{"compound": "Nb4CoP", "space_group": "P4/mcc", "method": "DFT-r2SCAN", "lattice constant a [Å]": 6.116, "lattice constant c [Å]": 4.995, "density [g/cm³]": 8.204, "mean distance to the nearest neighbour [Å]": 2.553, "lab value": "a = 6.118, c = 4.996 Å (diffraction), density 8.2 g/cm³ (Nb4CoSi type, X-ray density, X-ray diffraction)"}
{"compound": "InGaAl8As4P6", "space_group": "Pm", "system": "+0.75% biaxial strain in the (001) plane", "method": "DFT-HSE06", "lattice constant a [Å]": 6.904, "lattice constant b [Å]": 3.981, "lattice constant c [Å]": 16.25, "density [g/cm³]": 3.328, "mean distance to the nearest neighbour [Å]": 2.401, "shortest distance from Al to its first shell of neighbours [Å]": 2.353}
{"compound": "NiFe2Mn3", "space_group": "P3m1, #156", "method": "DFT-r2SCAN", "lattice constant a [Å]": 2.679, "lattice constant c [Å]": 12.80, "density [g/cm³]": 6.994, "mean distance to the nearest neighbour [Å]": 2.576}
{"compound": "MnGeSe4", "space_group": "P2/m, #10", "system": "no spin", "method": "rev-vdW-DF2", "lattice constant a [Å]": 6.054, "lattice constant b [Å]": 3.361, "lattice constant c [Å]": 6.495, "density [g/cm³]": 5.924, "mean distance to the nearest neighbour [Å]": 2.425}